Computed values

* AlInSb2(11-20) surface [P3m1], slab thickness = 4.5 Å: rSCAN (remark: doubtful: it includes the strain energy of another functional's geometry) specific surface energy 0.40 J m⁻²
* Ga2InP3 [I-4m2], neutral interstitial O (O(i)), relative to the pure elements, supercell of 30 atoms: MACE-MPA-0 (machine-learned potential) E_form -1.55 eV
* Ba4SeTe3 [Pm-3m]: GGA-PBEsol mean atomic volume 40.5 Å^3/atom
* antimony sulfide [C2/m], nanosheet, 1 monolayer: SevenNet-0+D3(BJ) (machine-learned potential) cleavage energy 0.37 J m⁻²
* PtZr, (001)-oriented slab, around 8 angstroms thick, outermost platinum swapped out for aluminum: GGA-PBEsol average distance from each atom to its closest neighbor 2.730 Å, thickness between the outermost atoms 6.780 Å, substituent–host nearest-neighbor distance in the film 2.755 Å
* WC-type NbN [P-6m2]: DFT-LDA mean atomic volume 10.5 Å^3/atom [measured: volume 10.44 Å³/atom (diffraction)]
* Al3GaIn2N4P2 [P1]: SevenNet-0 (machine-learned potential) bulk modulus 99 GPa
* Co2AsSb [Cm]: GGA-PBEsol mean atomic volume 14.7 Å^3/atom
* AlGa3N4(11-20) surface [P3m1], slab thickness = 6.3 Å: HSE06@PBE calculated lowest direct band-gap energy E_dir 3.326 eV [measured: AlGa3N4 (alloy, P63mc): band gap 3.95 eV (film, 106 nm, 300 K, spectroscopic ellipsometry)]
* Hf2MgO6Zn [R3]: GGA-PBE VRH shear modulus G 83.75 GPa, isotropic Young's modulus in the Voigt–Reuss–Hill (VRH) scheme 214.5 GPa, frequency of the highest optical mode at Γ in the computed cell 741.4 1/cm, energy of mixing ΔE_mix (reference states: ZnHfO3 and MgHfO3, both in space group R3c) 0.256 meV atom⁻¹, isotropic Poisson ratio (VRH) 0.281, longitudinal wave velocity of the polycrystalline aggregate 5.976 km/s
* CuNi(11-20) surface [P-6m2], slab thickness = 4.9 Å: GGA-PBEsol density of states within about 0.2 eV of the Fermi energy 1.233 states/eV per atom
* GaInPSb(11-20) surface [R3m], slab thickness = 4.2 Å: HSE06+D3(BJ) calculated lowest direct band-gap energy E_dir 2.307 eV
* MgO6Zn5 [Cm], neutral Zn monovacancy (VZn) (site 4 of 5), supercell of 24 atoms: GGA-PBE total magnetization of the cell 2 μ_B, largest on-site spin moment 0.354 μ_B
* NbC, (001) film, about 11 Å thick, with Ti for the outermost Nb: GGA-PBE density of states within about 0.2 eV of the Fermi energy 0.424 states/eV per atom
* GaIn5N6 [Cm]: DFT-LDA E_f -0.43 eV/atom
* Mg2S3SeZn2 [P3m1]: PBEsol+D3(BJ) calculated largest eigenvalue gap in the neighborhood of the Fermi level 1.946 eV, calculated HOMO-LUMO gap 1.946 eV
* C2TaV(110) surface [P4/mmm], slab thickness = 10.8 Å: GGA-PBE density of states within about 0.2 eV of the Fermi energy 0.557 states/eV per atom
* AsHg2I [R3m]: GGA-PBEsol density of states within about 0.2 eV of the Fermi energy 0.092 states/eV per atom
* In2Ni3Sb2(010) surface [Cm], slab thickness = 8.1 Å: r²SCAN (remark: doubtful: it includes the strain energy of another functional's geometry) specific surface energy 1.02 J m⁻²
* N3Sc2Y(110) surface [I4/mmm], slab thickness = 9.3 Å: r²SCAN ionisation energy 3.30 eV
* GeSi [P63/mmc], neutral Ge-on-Si antisite defect (GeSi), 32-atom simulation cell, Ge-rich chemical potentials: GGA-PBE (remark: doubtful: it includes the strain energy of another functional's geometry) E_form 0.18 eV
* Al4As3P [P-43m], neutral P monovacancy (VP), supercell of 32 atoms: r²SCAN mean outward displacement of first-shell atoms from the defect site -0.140 Å, greatest distance moved by any host atom 0.140 Å
* In2GeSiO7 [Cm], Mg substituting for In, 25% Mg: GGA-PBEsol lattice constant a 6.511 Å, cell parameter along the b axis 8.756 Å, lattice constant c 4.854 Å, mean dopant–neighbour distance over the 6 closest atoms 2.119 Å, change in cell volume per atom -1.372 %
* face-centered cubic palladium(111) surface, slab thickness = 4.5 Å: LDA (VWN) (remark: doubtful) density of states within about 0.2 eV of the Fermi energy 2.284 states/eV per atom